First-principles data

As measured, SiC (hexagonal, P63mc) has a mean surface energy of 3 J/m². Calculations on the (001) surface of rock-salt SiC in Fm-3m (12.2 Å film) with PW91 (remark: doubtful: it includes the strain energy of another functional's geometry) yield a surface energy of 1.25 J m-2.
Calculations on strontium disilicide(001) surface in P4332 (4.9-Å-thick slab) with DFT-PBEsol yield a surface energy of 0.92 J m-2.
With MS2, we obtain for Y2In2AlN5 in C2/m a calculated electronic band gap of 1.66 eV.
Measurements on LiNbO3 (R-3) find a volume of 11.26 Å³/atom (diffraction). Calculations on ilmenite-type lithium niobate with MACE-MPA-0 (machine-learned potential) yield a cell volume per atom of 11.7 Å³ per atom.
With DFT-PBEsol, we obtain for InGa2Al2Sb5(11-20) surface in R3m (8.8-Å-thick slab) a mean nearest-neighbour distance of 2.667 Å, a film thickness t from the outermost nuclear positions of 7.725 Å and a shortest interatomic distance d_min of 2.632 Å.
Calculations on KGdO2(11-20) surface in R-3m (7.0-Å-thick slab) with PET-OMat-S (machine-learned potential) yield a surface energy of 0.87 J m-2.
When GeSe (orthorhombic (GeS-type, Pnma)) is measured, the ionisation energy is 5.47 eV (photoemission). Calculations on a two-dimensional (2D) nanosheet of alpha-germanium selenide (1 ML) with rev-vdW-DF2 yield a VBM depth below vacuum of 4.68 eV.
Calculations on a neutral native Al interstitial (Al(i)) in GaAl6Sb7 in I-4m2 (28-atom simulation cell) with PBE0 (remark: doubtful) yield a total spin magnetic moment of the cell of 0.000 Bohr magnetons and a largest local magnetic moment (spin contribution) of 0.000 Bohr magnetons.